DFT-LDA run on HfSTe, Br_S in a sheet, doped with 8.33% bromine finished: D(E) averaged from about 0.4 eV below to about 0.4 eV above EF = 0.259 states/eV per atom
PET-OMAD-S (machine-learned potential) run on monoclinic mercury zinc telluride (Hg₄Zn₃Te₇) (No. 8), Al_Hg (site 4 of 4), 1 of 12 replaced finished: energy of substitution = -0.5 eV
LAK run on La6In2CN (Fm-3m) finished: D(E) averaged from about 0.4 eV below to about 0.4 eV above EF = 0.458 states/eV per atom, mixing enthalpy with respect to Pm3̄m La₃InN and Pm3̄m La₃InC = -8.635 meV/atom
SevenNet-l3i5 (machine-learned potential) run on orthorhombic Sn₄OF₆(001) surface (No. 19), 8.0 Å thick film finished: surface energy = 0.1 J/m²
mBJ run on famatinite-type InGa₃P₄, neutral V_In, 32-site supercell finished: net spin magnetization integrated over the cell = 1.036 Bohr magnetons, maximum spin magnetic moment on a single atom = 0.140 Bohr magnetons
HSE06 hybrid DFT run on Y4SnTe4 (C2/m), (010) surface, 4.3 Å film finished: conduction band minimum below the vacuum level = 3.9 eV
DFT (PBEsol) run on VFe4Pt5 (P4/mmm) finished: c13 = 171.3 GPa, c33 = 362.2 GPa, c44 = 138.2 GPa, maximum spin magnetic moment on a single atom = 2.898 Bohr magnetons, Hill-averaged Poisson ratio = 0.287, vL (polycrystal) = 5.050 km/s
DFT (PBEsol) run on intermetallic Fe₄CoAl, (110)-oriented slab, ~8 Å thick, outermost Al replaced by In finished: theoretical bandgap energy = 0.0 eV
DFT (PBEsol) run on monoclinic yttrium niobium oxide (YNb₂O₆) (No. 12), (010) surface, 5.7 Å thick film finished: D(E) averaged from about 0.2 eV below to about 0.2 eV above EF = 0.261 states/eV per atom
HISS run on hexagonal cesium scandium sulfide (CsScS₂) (No. 194), (112̄0) surface, 3.8 Å thick film finished: theoretical bandgap energy = 4.3 eV
PBEsol+SOC run on rhombohedral gallium(II) sulfide (No. 166), Ti_Ga, doped with 25% titanium (remark: doubtful: the moment doesn't fit the electron count, so bands are partly filled on this k-mesh) finished: net spin magnetization integrated over the cell = 0.535 Bohr magnetons, maximum spin magnetic moment on a single atom = 0.312 Bohr magnetons, largest magnitude of the atomic orbital moment μL = 0.002 Bohr magnetons
WC run on Ta (Pm-3n) finished: theoretical bandgap energy = 0.0 eV; vs expt.: Ta (Im-3m): band gap = 0 eV (a metal, no gap)
r2SCAN meta-GGA run on CuInSTe (Cc), P substituting for Te, 1 in 8 finished: energy of substitution = 0.7 eV
HSE06 hybrid DFT run on tetragonal tin mercury sulfide (SnHg₃S₄) (No. 121), (100) surface, 15.0 Å thick film finished: theoretical bandgap energy = 1.0 eV
SevenNet-l3i5 (machine-learned potential) run on tetragonal intermetallic Ru₂CoNiAl₄ (No. 139) finished: VRH shear modulus G = 62.03 GPa, E_Hill = 167.8 GPa, c11 = 282.7 GPa, c12 = 157.3 GPa, c13 = 145.1 GPa, c33 = 254.4 GPa
optPBE-vdW run on triclinic tin germanide (SnGe₅) (No. 1) finished: theoretical gap between the highest occupied and lowest unoccupied levels = 0.000 eV
optB88-vdW run on tetragonal intermetallic Ir₃Ga₂Al (No. 123) finished: D(E) averaged from about 0.2 eV below to about 0.2 eV above EF = 0.376 states/eV per atom
r2SCAN meta-GGA run on Ge3Si5 (P-4m2), Sn substituting for Si (next to 2 Ge and 2 Si), 1 in 20 finished: energy of substitution = 0.5 eV
MACE-MPA-0 (machine-learned potential) run on hexagonal intermetallic URuGa(101̄0) surface (No. 189), 5.8 Å thick film finished: surface energy = 1.6 J/m²
HSE06 hybrid DFT run on Pb4Se3Te (P4/mmm), (110) surface, 12.4 Å film finished: theoretical bandgap energy = 1.4 eV
r2SCAN meta-GGA run on tetragonal intermetallic Ni₅Cu(101) surface (No. 123), 4.8 Å thick film finished: work function = 4.6 eV
DFT (PBEsol) run on triclinic In₂SnBr₂I₂ (No. 2), neutral Br_I, 35-atom simulation cell, with respect to the elemental phases finished: energy of formation = -0.3 eV
HSE06 hybrid DFT run on monoclinic intermetallic MgY₃Cu₈ (No. 8) finished: D(E) averaged from about 0.4 eV below to about 0.4 eV above EF = 0.468 states/eV per atom
r²SCAN+rVV10 run on monoclinic tin silicide (Sn₁₁Si) (No. 5) (remark: doubtful: it includes the strain energy of another functional's geometry) finished: ΔHf = 0.1 eV/atom
DFT (PBEsol) run on tetragonal ThAsS(100) surface (No. 129), 4.0 Å thick film finished: theoretical bandgap energy = 0.0 eV
HSE06 hybrid DFT run on SrCa2LaNi (P4/mmm), neutral Ni vacancy, 30-atom cell, from the pure elements (remark: doubtful: it includes the strain energy of another functional's geometry) finished: energy of formation = 0.5 eV
DFT (PBEsol) run on tetragonal La₈Ge₅Sb (No. 82), neutral V_Ge (site 2 of 2), 28-site supercell finished: D(E) averaged from about 0.4 eV below to about 0.4 eV above EF = 0.813 states/eV per atom
DFT (PBEsol) run on trigonal intermetallic Ti₅Co₇(101̄0) surface (No. 164), 12.4 Å thick film finished: average nearest-neighbor distance = 2.394 Å, film thickness measured between the outermost atomic centers = 11.08 Å, closest atom–atom distance = 2.217 Å
r²SCAN+rVV10 run on monoclinic CaAl₂SiO₆ (No. 9), Ni_Al (6-fold site), 1 of 8 replaced (remark: doubtful: it includes the strain energy of another functional's geometry) finished: energy of substitution = 6.4 eV
r²SCAN+rVV10 run on orthorhombic MnBiS₂Cl (No. 62), neutral Bi_Mn, 40-atom simulation cell, with respect to the elemental phases (remark: not the ground state; doubtful: it includes the strain energy of another functional's geometry) finished: energy of formation = 2.9 eV
v2-sregTM run on SrAg4 (I4/mmm), (100) surface, 6.4 Å film (remark: doubtful) finished: D(E) averaged from about 0.2 eV below to about 0.2 eV above EF = 0.384 states/eV per atom
HSE06 hybrid DFT run on cubic rhodium trifluoride (No. 227), Br_F, 1 of 24 replaced finished: theoretical widest gap in the density of states around EF = 2.921 eV, theoretical gap between the highest occupied and lowest unoccupied levels = 2.921 eV